Computed values

GGA-PBEsol predicts that Pd5Ti3 in P4/mmm, #123 ((001)-plane biaxial strain: +1.5%) has a density of states within about 0.2 eV of the Fermi level of 0.637 states/eV per atom, an energy relative to the unstrained cell of 5.703 meV/atom and a mean in-plane stress, positive in tension of 4.111 GPa.

GGA-PBEsol predicts that TaB in Cmcm (+0.8% biaxial strain in the (001) plane) has a density of states within about 0.2 eV of the Fermi level of 0.218 states/eV per atom, a mean Fermi velocity of 6.480 10⁵ m/s, an energy relative to the unstrained cell of 2.737 meV/atom and a mean in-plane stress, positive in tension of 4.793 GPa.

rev-vdW-DF2 gives PtZr6Sb2 in P-62m, #189 ((11-20)-plane biaxial strain: +3.6%) a density of states within about 0.2 eV of the Fermi level of 0.814 states/eV per atom, an energy relative to the unstrained cell of 31.48 meV/atom and a mean in-plane stress, positive in tension of 6.125 GPa.

rMS-RPBEl predicts that GaRh2Mg in Fm-3m, #225 has a density of states within about 0.2 eV of the Fermi level of 0.282 states/eV per atom and a mean Fermi velocity of 8.117 10⁵ m/s.

GGA-PBEsol gives TiW2Si2C5 in R3m, #160 (uniaxial strain ∥ [0001]: +2%) a density of states within about 0.2 eV of the Fermi level of 0.357 states/eV per atom, an energy relative to the unstrained cell of 4.910 meV/atom and a uniaxial stress, positive in tension of 6.859 GPa.

WC predicts that C15 NaPt2 in Fd-3m (remark: doubtful) has a density of states within about 0.2 eV of the Fermi level of 0.407 states/eV per atom.

revTPSS predicts that GaCoFe2 in F-43m, #216 has a density of states within about 0.2 eV of the Fermi level of 0.822 states/eV per atom, a mean Fermi velocity of 2.686 10⁵ m/s, a spin polarisation near the Fermi level of -37.86 % and a largest spin moment on one atom of 2.519 μB.

AM05 predicts that Ga3IrLa in I4mm, #107 has a density of states within about 0.2 eV of the Fermi level of 0.576 states/eV per atom.

v2-sregTM gives tetragonal Fe2B in I4/mcm a density of states within about 0.2 eV of the Fermi level of 0.594 states/eV per atom, a spin polarisation near the Fermi level of -18.48 % and a largest spin moment on one atom of 2.155 μB. As measured, it has an ordered moment of 1.9 μB (tetragonal CuAl2-type, for Fe).

r²SCAN+SOC predicts that TaZr3C4 in Cmmm, #65 has a density of states within about 0.2 eV of the Fermi level of 0.195 states/eV per atom.

HISS+SOC gives Ga2Cd3 in P-3m1, #164 a density of states within about 0.2 eV of the Fermi level of 0.246 states/eV per atom, an elastic constant C11 of 50.65 GPa, an elastic constant C12 of 44.45 GPa, an elastic constant C13 of 40.21 GPa, an elastic constant C33 of 51.69 GPa and an elastic constant C44 of -8.06 GPa.

HISS+SOC gives ZnIn in Fd-3m, #227 a density of states within about 0.2 eV of the Fermi level of 0.299 states/eV per atom.

MGGAC predicts that WC-type TaC (under +2.25% shear between [11-20] and [1-100]) has a density of states within about 0.2 eV of the Fermi level of 0.793 states/eV per atom and a mean Fermi velocity of 3.723 10⁵ m/s.

r²SCAN+SOC predicts that D023 InPd3 (uniaxial strain ∥ [001]: -1%) has a density of states within about 0.2 eV of the Fermi level of 0.295 states/eV per atom, an energy relative to the unstrained cell of 0.372 meV/atom and a uniaxial stress, positive in tension of -0.706 GPa.

LAK predicts that PdCa4 in Pm-3m, #221 has a density of states within about 0.2 eV of the Fermi level of 0.678 states/eV per atom.

GGA-PBEsol predicts that In2CoSc3 in P4/mmm, #123 ((110)-plane biaxial strain: +1.2%) has a density of states within about 0.2 eV of the Fermi level of 0.554 states/eV per atom, a largest spin moment on one atom of 0.837 μB, an energy relative to the unstrained cell of 2.845 meV/atom and a mean in-plane stress, positive in tension of 1.798 GPa.